{"formula": "LuAg4", "sg": "I4/m", "xc": "DFT-r2SCAN", "formation energy [eV atom⁻¹]": -0.21}
{"formula": "CrTa₄NbGe₆", "sg": "P2/m", "xc": "MS1", "remark": "doubtful: it includes the strain energy of another functional's geometry", "formation energy [eV atom⁻¹]": 0.10}
{"formula": "CaTaN₂", "sg": "I4₁/amd", "xc": "r2SCAN+SOC", "remark": "doubtful: it includes the strain energy of another functional's geometry", "formation energy [eV atom⁻¹]": -1.23, "measured": "CaTaN2 (R-3m): formation enthalpy = -643.7 kJ/mol (powder, high-temperature oxide melt drop solution calorimetry)"}
{"formula": "Ti₂IrRh₅", "sg": "I4/mmm", "xc": "DFT-HSE06", "remark": "doubtful: it includes the strain energy of another functional's geometry", "formation energy [eV atom⁻¹]": -0.81}